First-principles data

Formula  Space group  Case  Method  Result  experiment
monoclinic NaN3  -  -  PET-OMAD-S (machine-learned potential)  volume 14.6 Å³/atom  -
VIrCo  P63/mmc  +0.75% biaxial strain parallel to (0001)  GGA-PBEsol  lowest optical phonon at the zone centre (negative if imaginary) 112.2 cm⁻¹  -
Al5P4Sb  I-4  -  GGA-PBEsol  calculated band gap 1.27 eV  -
NbAl  Cmmm  -  r²SCAN  lattice constant a 3.736 Å; lattice constant b 4.223 Å; lattice constant c 4.220 Å; density 5.980 g/cm³; mean distance to the nearest neighbour 2.818 Å  -
TaTiW4Mo2  P-4m2  -  r²SCAN  formation energy -0.10 eV/atom  -
CaPbSO6  P312  -  vdW-DF2  volume 13.4 Å³/atom  -
Cd2Cl3Br  Pmm2  -  rVV10  lowest optical phonon at the zone centre (negative if imaginary) 39.65 cm⁻¹  -
LaMn2Si2  I4/mmm  -  AM05+SOC  density of states within about 0.2 eV of the Fermi level 0.712 states/eV per atom; largest spin moment on one atom 1.980 μB; largest orbital moment on one atom, in size 0.027 μB  ordered moment = 2.74 μB (for Mn, 4.2 K, neutron powder diffraction)
Sc4CS3  I4/mmm  -  HSE  density of states within about 0.2 eV of the Fermi level 0.276 states/eV per atom  -
C15 TaV2  -  uniaxial [110] strain of -3%  HSE  volume 14.7 Å³/atom  unstrained TaV2 (Fd-3m): volume = 15.29 Å³/atom (diffraction)
LaSc5N6  P-3m1  -  GGA-PBEsol  elastic constant C33 407.4 GPa; elastic constant C44 132.2 GPa; Poisson's ratio (Hill average) 0.216; longitudinal speed of sound in a polycrystal 8.465 km/s; transverse speed of sound in a polycrystal 5.093 km/s; elastic Debye temperature 730.2 K  -
Y2GeO5  Cmc21  -  r²SCAN  lowest optical phonon at the zone centre (negative if imaginary) 85.11 cm⁻¹; mean electronic relative permittivity 3.736; long-wavelength refractive index (mean over directions) 1.933  Y2GeO5 (phase not stated): refractive index = 1.848